DFT results

compound & symmetry & case & experimental value & method & remark & atomic volume [A^3/atom] \\
\hline
GaAl4P5 & I-4m2 & - & - & DFT-LDA & - & 20.1 \\
KFeF6 & R-3m & - & - & DFT (PBEsol) & - & 14.3 \\
BeHg4SSe4 & R3m & - & - & DFT (PBEsol) & - & 25.6 \\
Ti2RuZn & #123 & - & - & HSE06 hybrid DFT & - & 14.8 \\
Sc2SeP & #160 & - & - & HSE06 hybrid DFT & - & 19.6 \\
YHfIr2 & #123 & - & - & DFT (PBEsol) & - & 18.3 \\
InGaB2Sb4 & #38 & - & - & HSE06 hybrid DFT & - & 24.3 \\
SnPt3S8 & C2/m & - & - & PET-MAD-S 1.6+D3(BJ) (machine-learned potential) & - & 19.7 \\
Ca2RhAgN & #123 & - & - & DFT (PBEsol) & - & 18.6 \\
As2Se3 & C2/m & -0.5% uniaxial strain along [010] & unstrained As2Se3 (C2/m): volume = 23.13 Å³/atom (diffraction) & rVV10 & - & 25.0 \\
La2RuAlO6 & R-3 & - & - & TM & - & 11.7 \\
In2Al3As2Sb3 & #160 & -4.5% (0001) biaxial strain & - & HSE06 hybrid DFT & - & 27.1 \\
InSbTe2Se & #11 & - & - & rVV10 & - & 35.0 \\
Sc6O & P-31m & - & - & r2SCAN meta-GGA & - & 21.0 \\
Ca2ScRuO6 & Fm-3m & - & - & DFT-LDA & not the ground state; doubtful & 11.7 \\
BaPtP & P-6m2 & - & - & WC & - & 23.8 \\